First-principles data

Q: What does r²SCAN+SOC give for Cu3Ga3SiSe8 (P-4)?
A: The volume is 22.4 Å³ per atom.

Q: What does PET-OMat-S (machine-learned potential) give for ordered Zr0.5Ti0.5Ni3 (Cmmm)?
A: The volume is 12.5 Å³ per atom.

Q: What does BEEF-vdW give for SrCu2O2 (I41/amd)?
A: The volume is 15.6 Å³ per atom.

Task: estimate the DFT-LDA result for VGeSi (I4mm).
Answer: volume 13.1 Å³ per atom

Q: What does r²SCAN+SOC give for CaPt2Sn (P4/mmm)?
A: The volume is 19.0 Å³ per atom.

Task: estimate the HSEsol result for Rh2PtAl3 (P4/mmm).
Answer: volume 13.3 Å³ per atom

In experiments on ZrPtGe (Pnma), the volume is 16.91 Å³/atom (295 K, diffraction).
Q: What does TM give for ZrPtGe (P-6m2)?
A: The volume is 16.9 Å³ per atom.

Q: What does N12 give for TaAlSi (P3212)?
A: The volume is 15.2 Å³ per atom.

Q: What does HSE give for Li2InBS4 (I-4)?
A: The volume is 18.7 Å³ per atom.

Q: What does GGA-PBEsol give for LaAgPt2Zn2 (Cccm)?
A: The volume is 18.0 Å³ per atom.

Q: What does GGA-PBEsol give for ZrTa2C (Cmmm) (-1% biaxial strain in the (001) plane)?
A: The volume is 15.6 Å³ per atom.

Q: What does optB88-vdW give for Ti3Cu4Si2 (P-62m)?
A: The volume is 13.8 Å³ per atom.